Computed values

| formula | space group | case | observed | functional | remark | result |
|---|---|---|---|---|---|---|
| cubic SrTiO3 | Pm-3m | - | - | LAK | doubtful | m_h* (harmonic average over directions) 1.192 mₑ |
| K₂TaNbO₆ | P4mm | +1.6% (001) biaxial strain, out-of-plane dimension fixed | - | DFT-PBE | doubtful | m_h* (harmonic average over directions) 1.596 mₑ |
| SnGeSi14 | P-42m | -4.5% uniaxial strain along [100] | - | GFN1-xTB (tight binding) | - | atomic volume 22.3 A^3/atom |
| RbYOSe | Pmm2 | - | - | MACE-MPA-0 (machine-learned potential) | doubtful: it relaxed to a cell whose proportions differ from the given one's by over 8% | atomic volume 30.5 A^3/atom |
| BaYCr3O7 | Cmm2 | - | - | PBE+U | - | highest spin moment of any atom 2.960 μ_B |
| MgCa2TeO6 | Fm-3m | - | - | DFT-r2SCAN | - | Hill shear modulus 92.46 GPa; E_VRH 228.1 GPa; elastic stiffness c11 274.6 GPa; elastic stiffness c12 76.57 GPa; elastic stiffness c44 88.33 GPa |
| Cd₂Sb₂Te₅ | P3̄m1 | - | - | PBE+D3(BJ) | - | atomic volume 29.3 A^3/atom |
| RuCo₂Si₆ | Immm | - | - | DFT-PBEsol | - | lattice constant a 3.781 Å; b 5.585 Å; c-axis length 11.29 Å; ρ_calc 5.397 g/cc; mean nearest-neighbour distance 2.320 Å |
| Rh2InGe3 | Fmm2 | - | - | DFT-PBE | - | density of states within about 0.2 eV of the Fermi energy 0.455 states/eV per atom |
| Cd₃SeTe₂ | P3m1 | pressure: 3 GPa | - | DFT (LDA) | - | minimum optical phonon frequency ω_min at the Γ point (imaginary modes negative) 20.30 cm⁻¹ |
| ZrGe2O6 | C222 | - | - | rigid-ion Morse (force field) | without LO-TO splitting | highest-frequency Γ mode without LO–TO splitting 1058 cm⁻¹ |
| Ag2PbSnS4 | C2/m | - | - | PET-OMat-S (machine-learned potential) | without LO-TO splitting | highest-frequency Γ mode without LO–TO splitting 243 cm⁻¹ |
| ordered GeAs₀.₅P₀.₅ | - | two-dimensional crystal | - | DFT-HSE06 | - | calculated energy gap 2.18 eV |
| CsNaH₂O₂ | Pm | - | - | HSE06@PBE | - | calculated smallest valence-to-conduction band gap at the same k-point 4.318 eV |
| ScInN2 | R-3m | -0.75% uniaxial strain along [0001] | - | GLLB-SC | - | calculated smallest valence-to-conduction band gap at the same k-point 3.668 eV |
| boron nitride (BN) | Fmm2 | - | BN (P63/mmc): formation enthalpy -250 kJ/mol (298 K, NIST-JANAF thermochemical tables) | DFT-PBEsol | doubtful: it includes the strain energy of another functional's geometry | formation enthalpy -1.32 eV atom⁻¹ |